Computed values

orthorhombic GeSn [Pmma]
functional: GFN1-xTB (tight binding)
volume: 28.3 Å³ per atom

CaZrO3 [Pnma]
functional: r²SCAN
volume: 13.9 Å³ per atom
measured: volume = 12.87 Å³/atom (diffraction)

tetragonal Cu$_{3}$Ir$_{3}$Mn$_{2}$ [P$\bar{4}$m2], external pressure of 15 GPa
functional: GGA-PBEsol
volume: 12.0 Å³ per atom

monoclinic Al$_{6}$N$_{5}$P [Cm]
functional: r²SCAN
volume: 11.8 Å³ per atom

trigonal HgTe$_{2}$Zn [P3m1]
functional: LDA
volume: 30.6 Å³ per atom

AgCuAs2S2 [Pmn21], -3% biaxial strain in the (010) plane
functional: GGA-PBE
volume: 21.2 Å³ per atom

tetragonal Al$_{2}$O$_{6}$PbZr [I$\bar{4}$2m], external pressure of 15 GPa
functional: CHGNet 0.3.0+D3(BJ) (machine-learned potential)
volume: 9.8 Å³ per atom

GaN, ε$_{biax}$ = +3% in the (0001) plane
functional: GFN1-xTB (tight binding)
volume: 13.6 Å³ per atom
measured: unstrained GaN (P63mc): volume = 11.52 Å³/atom (diffraction)